First-principles data

Au1 Ca2 Ga1 (010) [Amm2] (8.2-Å-thick slab) was studied in HSE06, where its calculated bandgap equals 0.00 eV.
Cu4 S5 Se1 Si2 [Cm] was studied in LDA (remark: doubtful: it includes the strain energy of another functional's geometry), where its E_form equals -0.48 eV/atom.
Within r²SCAN, full-Heusler ZrNi₂Sn is found to have an a of 6.265 Å, a crystal density of 8.839 g/cm³, an average nearest-neighbor distance ⟨d_NN⟩ of 2.713 Å and a closest atom–atom distance of 2.713 Å. In experiments on ZrNi2Sn (Fm-3m), a = 6.266 Å (diffraction) and the density is 8.82 g/cm³ (MnCu2Al type (Heusler), X-ray density, X-ray powder diffraction).
Mo2 V5 (100) [C2/m] (9.0-Å-thick slab) was studied in LDA, where its electronic density of states near the Fermi level (within about 0.2 eV) equals 1.053 states/eV per atom.
B2 Er1 Fe2 (100) [I4/mmm] (3.6-Å-thick slab) was studied in r²SCAN (remark: doubtful: the cell isn't fully relaxed), where its net magnetic moment μ equals 1.52 μB per atom.
C2 W1 Y1 (110) [Pnma] (7.2-Å-thick slab) was studied in r2SCAN+D3(BJ)-ATM, where its electronic density of states near the Fermi level (within about 0.2 eV) equals 0.383 states/eV per atom.
Within r²SCAN, the Li_{Hg} defect (site 2 of 3) in Hg3 Se5 Zn2 [Cm] (1-in-9 replacement) is found to have an a of 13.92 Å, a lattice constant b of 4.148 Å, a c of 10.29 Å, an average distance from the dopant site to its 4 nearest neighbors of 2.513 Å and a ΔV/V (per-atom volumes) of -1.984 %.
Within SevenNet-l3i5 (machine-learned potential), Cr1 Ru4 V3 [Im3̄m] is found to have an E_form of -0.19 eV/atom.